Calculated properties

Q: What does SCAN give for ordered W0.5Mo0.5O3 (space group Pmma, No. 51) (Pmma ordering, 33% unlike pairs) (remark: doubtful: it includes the strain energy of another functional's geometry)?
A: The ΔEf is -2.17 eV/atom.

Q: What does DFT-LDA give for ordered Cd0.5Zn0.5S (space group P-6m2, No. 187) (remark: doubtful: it includes the strain energy of another functional's geometry)?
A: The ΔEf is -0.44 eV/atom.

Task: estimate the LAK result for InP3 (space group R-3m, No. 166) (remark: doubtful: it includes the strain energy of another functional's geometry).
Answer: ΔEf -0.14 eV/atom

Q: What does DFT-LDA give for Zn2AsBr (space group R3m, No. 160)?
A: The ΔEf is -0.39 eV/atom.

Q: What does PET-MAD-S 1.6 (machine-learned potential) give for ordered Mg0.625Cd0.375Se (space group P222, No. 16)?
A: The ΔEf is -1.21 eV/atom.

Task: estimate the DFT (PBE) result for GaScYN3 (space group Imm2, No. 44) (remark: doubtful: it includes the strain energy of another functional's geometry).
Answer: ΔEf -1.15 eV/atom

Q: What does DFT-LDA give for Sn3N4 (space group I-43d) (remark: doubtful: it includes the strain energy of another functional's geometry)?
A: The ΔEf is 0.04 eV/atom.

Task: estimate the DFT (PBE) result for MgF2 (space group Imma) (started as Imma).
Answer: ΔEf -3.45 eV/atom
In experiments on MgF2 (rutile, P42/mnm), the formation enthalpy is -1124 kJ/mol, or -3.883 eV/atom.

Task: estimate the DFT (PBE) result for Mo2VGeSi5 (space group I4mm, No. 107).
Answer: ΔEf -0.41 eV/atom

Task: estimate the DFT (PBE) result for Zn2CdMgO4 (space group P3m1, No. 156) (remark: doubtful: it includes the strain energy of another functional's geometry).
Answer: ΔEf -1.58 eV/atom

Q: What does SevenNet-0 (machine-learned potential) give for ordered In0.6Al0.4Sb (space group Imm2, No. 44)?
A: The ΔEf is -0.14 eV/atom.

Task: estimate the PET-OMat-S (machine-learned potential) result for Ni2Pt2GeSi3 (space group Pm, No. 6).
Answer: ΔEf -0.49 eV/atom

Q: What does PET-OMat-S (machine-learned potential) give for L10 ZnPt?
A: The ΔEf is -0.57 eV/atom.

Task: estimate the PBEsol+D3(BJ) result for BiAu2AsO8 (space group C2, No. 5) (remark: doubtful: it includes the strain energy of another functional's geometry).
Answer: ΔEf -0.47 eV/atom

Q: What does DFT (PBEsol) give for MnCdSSe (space group R3m, No. 160)?
A: The ΔEf is -0.42 eV/atom.

Q: What does PET-MAD-S 1.6 (machine-learned potential) give for In4YAl3N8 (space group Cm)?
A: The ΔEf is -0.81 eV/atom.

Q: What does DFT (PBEsol) give for SnHfPb2O6 (space group Pmm2, No. 25)?
A: The ΔEf is -2.08 eV/atom.

Q: What does SevenNet-l3i5 (machine-learned potential) give for NbSiC2 (space group P-4m2)?
A: The ΔEf is 0.04 eV/atom.

Task: estimate the DFT (PBEsol) result for cinnabar-phase HgSe.
Answer: ΔEf -0.11 eV/atom
In experiments on HgSe (F-43m), the formation enthalpy is -0.308 eV/atom (298 K).

Q: What does DFT (PBE) give for orthorhombic In2Ba2O5?
A: The ΔEf is -2.14 eV/atom.

Task: estimate the DFT (PBE) result for MoZrN2 (space group R-3m, No. 166) (remark: doubtful: it includes the strain energy of another functional's geometry).
Answer: ΔEf -0.98 eV/atom

Q: What does DFT (PBE) give for Sc6InN7 (space group R-3m)?
A: The ΔEf is -1.59 eV/atom.

Q: What does DFT-LDA give for SiC (space group P63mc, No. 186) (remark: doubtful: it includes the strain energy of another functional's geometry)?
A: The ΔEf is -0.25 eV/atom.
Experiment gives SiC (F-43m) a formation enthalpy of -73.1 kJ/mol (give or take 0.033, at 298 K).

Q: What does DFT (PBEsol) give for Mo2CoNiSi2 (space group R-3m)?
A: The ΔEf is 0.03 eV/atom.

Q: What does DFT-LDA give for an isolated sheet of BiSb3Te6?
A: The ΔEf is -0.08 eV/atom.

Task: estimate the DFT (PBE) result for Ho2CoGa3 (space group P63/mmc).
Answer: ΔEf -0.53 eV/atom

Task: estimate the DFT (r2SCAN) result for CdTe5 (space group Pmna, No. 53) (remark: doubtful: it includes the strain energy of another functional's geometry).
Answer: ΔEf 0.10 eV/atom

Q: What does PBE+U give for VTlDyO4 (space group P4/nmm, No. 129)?
A: The ΔEf is -2.52 eV/atom.

Q: What does DFT (PBE) give for Cd3Ni4Si3 (space group Pm, No. 6) (remark: doubtful: it includes the strain energy of another functional's geometry)?
A: The ΔEf is -0.19 eV/atom.

Q: What does SevenNet-l3i5 (machine-learned potential) give for ordered CdS0.5Se0.5 (space group R-3m, No. 166)?
A: The ΔEf is -0.49 eV/atom.

Q: What does DFT (PBEsol) give for Cs2AuPI6 (space group P4/mmm)?
A: The ΔEf is -0.83 eV/atom.

Q: What does DFT (PBE) give for Be3MnAu3Li (space group R3) (remark: doubtful: it includes the strain energy of another functional's geometry)?
A: The ΔEf is -0.08 eV/atom.